Simulation summary

| crystal | symmetry | case | theory | remark | result | measured |
|---|---|---|---|---|---|---|
| C28H26Si2 | P-1 | - | SevenNet-0+D3(BJ) (machine-learned potential) | - | formation energy from the elements 0.0 eV atom⁻¹ | - |
| CrTl2F6 | P-3m1 | - | AM05 | - | net magnetization 0.2 μB per atom | - |
| InScMgSiO6 | R3 | - | HSE12s | doubtful | hole effective mass (harmonic mean over directions) 1.725 m₀ | - |
| SnCd2Pb2Se5 | P-1 | P-1 order with 60% unlike pairs | PBEsol | - | ρ 7.497 g cm⁻³; average nearest-neighbor distance 2.869 Å; a-axis length 7.211 Å; b lattice parameter 8.309 Å; lattice parameter c 9.332 Å | - |
| ZrNa2SeO6 | R-3 | +1% biaxial strain in the (0001) plane | r²SCAN | - | strain-induced change in total energy 2.054 meV atom⁻¹; mean in-plane normal stress in the tension-positive convention 3.168 GPa | - |
| Na2LiNiH6 | Fm-3m | - | r²SCAN | - | bulk elastic modulus 41 GPa | - |
| Zn2HgCdTe4 | Cm | +0.5% biaxial strain in the (001) plane | HSE06@PBE | - | calculated minimum direct energy gap 1.054 eV | - |
| MgCdSe2 | P-4m2 | on the lattice of MgCdS2 | MS0 | - | hole effective mass (harmonic mean over directions) 0.455 m₀ | - |
| SnGe3C2 | P3m1 | - | PBEsol | - | formation energy from the elements 0.6 eV atom⁻¹ | - |
| antiperovskite Li3SeH | - | - | PBEsol | - | CBM effective mass 0.36 m₀ | - |
| Sn3Rh5 | Cmmm | - | r²SCAN | - | electronic DOS in a window of about ±0.2 eV centered on the Fermi energy 0.529 states/eV per atom | - |
| Ga2NiRh4Cr | P4/mmm | - | PBEsol | - | a-axis length 4.131 Å; lattice parameter c 6.099 Å; ρ 10.56 g cm⁻³; average nearest-neighbor distance 2.567 Å | - |
| MoCs2I3Br3 | P-3m1 | - | HSEsol | - | largest on-site spin moment 1.782 μB | - |
| CuNa2SbS4 | Amm2 | -1.5% biaxial strain in the (001) plane | vdW-DF2 | doubtful | electronic DOS in a window of about ±0.2 eV centered on the Fermi energy 0.686 states/eV per atom | - |
| ZnMg5SSe5 | R3 | - | HSE06 | - | atomic volume 25 Å3/atom | - |
| Fe8Au | Immm | spins ferromagnetic | PBEsol | - | atomic volume 12 Å3/atom | - |
| B-tantalum pentoxide | - | -1.5% uniaxial strain along [100] | AK13 | doubtful | CBM effective mass 1.57 m₀ | - |
| SnCuMn | I4mm | at 8 GPa | HSE06 | - | calculated energy gap 0.0 eV | - |
| AuScCa2S6 | Fm-3m | - | LDA | doubtful: it includes the strain energy of another functional's geometry | formation energy from the elements -0.9 eV atom⁻¹ | - |
| TaW2C2 | R-3m | - | r2SCAN+rVV10 | doubtful: it includes the strain energy of another functional's geometry | formation energy from the elements -0.3 eV atom⁻¹ | - |
| In2Ni2Co2CdMg | P-4m2 | at 8 GPa | r²SCAN | - | electronic DOS in a window of about ±0.2 eV centered on the Fermi energy 0.482 states/eV per atom; DOS spin polarization near EF -22.19 %; largest on-site spin moment 1.408 μB | - |
| calcium indate | Fd-3m | - | MACE-MPA-0 (machine-learned potential) | - | Hill-averaged shear modulus GH 35.65 GPa; polycrystalline Young's modulus (Hill) 96.59 GPa; C11 136.0 GPa; C12 98.31 GPa; C44 54.55 GPa; Voigt-Reuss-Hill Poisson ratio ν_VRH 0.355 | - |
| ZnCuRuMg | Pmmm | +2.4% biaxial strain in the (001) plane | PBEsol | - | electronic DOS in a window of about ±0.2 eV centered on the Fermi energy 0.483 states/eV per atom; mean magnitude of the group velocity on the Fermi surface 3.953 10⁵ m/s; strain-induced change in total energy 11.00 meV atom⁻¹; mean in-plane normal stress in the tension-positive convention 5.310 GPa | - |
| Au2ZnRh2Y3 | Ama2 | +1.5% shear strain between [100] and [001] | BEEF-vdW | - | electronic DOS in a window of about ±0.4 eV centered on the Fermi energy 0.604 states/eV per atom | - |
| NiTa2Se6 | C2/m | - | r2SCAN+rVV10 | - | smallest first-neighbour distance of nickel 2.313 Å; distance from nickel to the furthest atom in its first coordination sphere 2.326 Å | - |
| Cd4PbS5 | Imm2 | - | PET-MAD-S 1.6 (machine-learned potential) | without LO-TO splitting | top zone-centre optical mode 291 cm-1 | - |
| Ga3In2N3Sb2 | R3m | - | PBEsol | - | formation energy from the elements -0.1 eV atom⁻¹ | - |
| Mn4C | Pm-3m | on the lattice of Mn4N | HSE06 | - | C44 81.96 GPa; largest on-site spin moment 4.336 μB; Voigt-Reuss-Hill Poisson ratio ν_VRH 0.281; vL (polycrystal) 5.449 km s⁻¹; transverse acoustic velocity vT in polycrystalline form 3.005 km s⁻¹; Debye characteristic temperature from elastic data 419.1 K | - |
| IrLaSiP | P4/nmm | - | PBEsol | - | min. optical phonon freq. at Γ (imag. as negative) 71.07 cm-1 | - |
| Hg2Cd2MgS5 | C2/m | - | PBEsol | - | electronic DOS in a window of about ±0.2 eV centered on the Fermi energy 0.243 states/eV per atom | - |
| UIr2Ge2 | I4/mmm | +3% biaxial strain in the (001) plane, other dimensions held | HSE06 | not the ground state | net magnetization 0.6 μB per atom | - |
| CsCl-type cesium bromide | - | -0.8% biaxial strain in the (110) plane | evGW0@r2SCAN | - | calculated energy gap 7.3 eV | unstrained CsBr (Pm-3m): band gap = 7.3 eV |